According to rVV10, magnesia has a bulk modulus of 152 GPa. In experiments on MgO (Fm-3m), the bulk modulus is 160.3 GPa (ground-state structure, not zinc-blende). According to DFT-r2SCAN, Hf2VS2Se4 (C2/m) (remark: doubtful: a missing or small moment may come from starting with too little spin, or none) has a density of states within about 0.2 eV of the Fermi level of 0.531 states/eV per atom. At the DFT-r2SCAN level, InAl4Sb5 (R3m) shows a volume of 30.6 Å³ per atom. According to DFT-PBEsol, platinum monosilicide (Pm-3m) has a volume of 14.1 Å³ per atom. As measured, PtSi (Pnma) has a volume of 14.79 Å³/atom (diffraction). According to HSEsol, vanadium(II) selenide (Cmcm) has a largest spin moment on one atom of 2.357 μB. At the PET-OMat-S+D3(BJ) (machine-learned potential) level, cubic PbTiO3 (Pm-3m) shows a volume of 12.3 Å³ per atom. Experimentally, PbTiO3 (P4mm) has a volume of 12.66 Å³/atom (90 K, diffraction). At the GFN1-xTB (tight binding) level, BP (P-6m2) shows a density of states within about 0.2 eV of the Fermi level of 0.416 states/eV per atom, a mean Fermi velocity of 10.36 10⁵ m/s and an energy relative to the wurtzite structure of 1141 meV/atom. According to DFT-PBE, Sn4Cu (I4/mmm) has a density of states within about 0.2 eV of the Fermi level of 0.459 states/eV per atom. At the MACE-MPA-0 (machine-learned potential) level, ZrHfSiGeO8 (I-4m2) shows a volume of 11.6 Å³ per atom. At the DFT-PBE level, InScN2 (R-3m) (2 GPa) shows a change in volume of -1.085 %. According to GFN1-xTB (tight binding), Cu2AgCl3 (I-4m2) has an elastic constant C33 of 64.99 GPa and an elastic constant C44 of 12.79 GPa. According to DFT-PBE, CrCoSi2 (P21) (sheared by +6.75% between the [001] and [010] axes) has a mean distance to the nearest neighbour of 2.304 Å, a shortest distance from Co to its first shell of neighbours of 2.239 Å and a longest distance from Co to its first shell of neighbours of 2.960 Å. According to mBJ, MoZrHf2O8 (Amm2) has a magnetic moment of 0.17 μB per atom. According to DFT (LDA), monoclinic MnLi2O3 (uniaxially strained by -0.8% along [010]) has a magnetic moment of 0.00 μB per atom. According to DFT-r2SCAN, Ti6C5 (C2/m) has a computed band gap of 0.00 eV. According to DFT (LDA), 4H-carborundum has a computed smallest direct gap of 3.398 eV. In the lab, SiC (3C, F-43m) shows a smallest direct gap of 6.0 eV (298 K).